- intermetallic LaIr5 (#191): revTPSS volume per atom 17.5 A^3/atom; vs measured: volume = 17.68 Å³/atom (diffraction)
- HfTiO4 (hafnium titanium oxide) (#119), +2% biaxial strain in the (001) plane: DFT (PBEsol) volume per atom 12.7 A^3/atom